Computed values

LiZnP (P4/nmm) was studied in PET-OMat-S (machine-learned potential), where its atomic volume equals 16.2 Å3/atom. Experiment gives LiZnP (F-43m) a volume of 16.08 Å³/atom (diffraction).
Within DFT-r2SCAN, ZrSiC2 (P3m1) (pressurized to 2.5 GPa) is found to have an atomic volume of 13.2 Å3/atom.
RbNaCdSe2 (I-4m2) was studied in TPSS, where its atomic volume equals 30.5 Å3/atom.
Within PET-MAD-S 1.6 (machine-learned potential), NiAs-type palladium monotelluride (+1.2% biaxial strain parallel to (10-10)) is found to have an atomic volume of 22.0 Å3/atom. Experiment gives unstrained PdTe (P63/mmc) a volume of 21.17 Å³/atom (diffraction).
WRu4Al3 (Pmmm) was studied in DFT-r2SCAN, where its atomic volume equals 13.7 Å3/atom.
Within r²SCAN+rVV10+SOC, cobalt distannide (Fm-3m) (-1% biaxial strain parallel to (001)) is found to have an atomic volume of 18.8 Å3/atom. In experiments on unstrained CoSn2 (I4/mcm), the volume is 18.42 Å³/atom (diffraction).
Within SOGGA11, Rh2AgCu3 (P4/mmm) is found to have an atomic volume of 14.1 Å3/atom.
MgZrP2 (R-3m) was studied in PET-OMAD-S (machine-learned potential), where its atomic volume equals 18.6 Å3/atom.
MgAgAl4 (C2/m) was studied in HISS+SOC, where its atomic volume equals 17.3 Å3/atom.
VFeBi (P6_3/mmc) was studied in PET-OMat-S (machine-learned potential), where its atomic volume equals 16.5 Å3/atom.
Within PBEsol+D3(BJ), zinc blende cadmium telluride (F-43m) (uniaxially strained by +3% along [001]) is found to have an atomic volume of 33.1 Å3/atom. In the lab, unstrained CdTe (F-43m) shows a volume of 34.01 Å³/atom (diffraction).
Within DFT-r2SCAN, Rb2MgSiS4 (I-42m) is found to have an atomic volume of 25.5 Å3/atom.
Within DFT-r2SCAN, GaBN2 (P-4m2) is found to have an atomic volume of 8.4 Å3/atom.
ordered Hg0.25Mg0.75Te (Amm2) (uniaxially strained by -2% along [001]) was studied in DFT (LDA), where its atomic volume equals 33.2 Å3/atom.
Within MACE-MPA-0 (machine-learned potential), Cd2Zn5O7 (R3m) is found to have an atomic volume of 13.6 Å3/atom.
Within MS2, Lu2PtAl3 (R-3m) is found to have an atomic volume of 18.1 Å3/atom.